Simulation summary

According to an optimally tuned hybrid (PBE-based, with a spin-orbit correction), LiAlTe2 [Cc] has a theoretical E_g,dir − E_g,fund (OT hybrid functional) of 0.04 eV.
At the DFT (r2SCAN) level, Re5Os2B4 [R3m] shows a net magnetization of 0.00 μB per atom.
At the hybrid DFT (HSE06) level, PdPtBr8 [I-4] shows a theoretical energy band gap of 1.43 eV.
According to hybrid DFT (HSE06), Rb2CeO3 [C2/m] has a theoretical energy band gap of 4.06 eV.
At the DFT (r2SCAN) level, K2RhO2 [Immm] (remark: the magnetic order is undecided) shows a net magnetization of 0.20 μB per atom.
At the r2SCAN fit to orders, Monte Carlo level, SrVHO2 [P4/mmm] shows a Néel temperature from energy mapping of 428 K. When it is measured, the Néel temperature is 378 K.
At the r2SCAN+U level, LiAgCrF6 [C2/c] shows a theoretical E_g (direct) of 0.23 eV.
According to DFT (r2SCAN), Ag2AcBS4 [I-42m] has a r2SCAN electronic dielectric constant of 6.95.
According to optB86b-vdW, LiAu(OH)2 [Pccm] has a net magnetization of 0.00 μB per atom.
At the r2SCAN+U level, Rb2VO3 [Cmcm] shows a ΔH_f of -2.21 eV per atom.
At the hybrid DFT (HSE06) level, Cu2SiSe3 [Imm2] shows a theoretical energy band gap of 0.62 eV.
According to hybrid DFT (HSE06), Mg2GeTeBr4 [P-3m1] has a theoretical E_g (direct) of 1.14 eV.
According to r2SCAN+U, Ag4Mn3O8 [P4332] has a ΔH_f of -1.17 eV per atom.
According to DFT (r2SCAN), Ti2In [P-3m1] has a G of 54 GPa and an elastic modulus (E) of 139 GPa.
At the DFT (r2SCAN) level, NaNi4O4F [P2/m] shows an atomic volume of 9.6 Å³/atom.
At the r2SCAN+U+rVV10 level, RbCoCl3 [Pm-3m] shows an atomic volume of 23.4 Å³/atom.
At the DFT (r2SCAN) level, Ga4B6O15 [R3] shows a ρ of 3.64 g cm⁻³, an energy relative to the most stable decomposition products of 29 meV atom⁻¹ and a cohesive energy (E_coh) of 6.00 eV per atom.
According to r2SCAN+rVV10, CsPb2ScO6 [C2/m] has an atomic volume of 20.1 Å³/atom.
At the r2SCAN+U level, LiCdVF6 [P-31c] (element: Li) shows a binding energy averaged over all Li atoms in the crystal of 4.17 eV per atom, a mean deinsertion voltage from the starting composition to the Li-free host of 4.17 V, a ΔV/V_0 on Li insertion (V_0 = volume of the Li-free host) of 0.4 %, a ΔE vs. competing phases (all Li extracted) of -17 meV atom⁻¹ and an average voltage for full Li extraction of 4.17 V.
According to DFT (r2SCAN), Be4MnSe5 [I-4] has an atomic volume of 18.6 Å³/atom.
At the DFT-PBE level, brunogeierite (iron orthogermanate) shows a net magnetization of 1.14 μB per atom.
According to r2SCANh, CaCdO2 [P63/mmc] has a theoretical E_g (direct) of 2.98 eV and a ρ of 5.78 g cm⁻³. Experimentally, Cd0.5Ca0.5O (alloy, Fm-3m) has an optical gap of 2.83 eV.
According to DFT (r2SCAN), NiAlO2 [P63/mmc] has a ρ of 5.03 g cm⁻³, an energy relative to the most stable decomposition products of 124 meV atom⁻¹, a cohesive energy (E_coh) of 5.72 eV per atom and a density of states at the Fermi level of 0.21 per eV per atom.
At the DFT (r2SCAN) level, KYMgCl6 [P312] shows a ρ of 2.28 g cm⁻³, an energy relative to the most stable decomposition products of 3 meV atom⁻¹ and a cohesive energy (E_coh) of 4.03 eV per atom.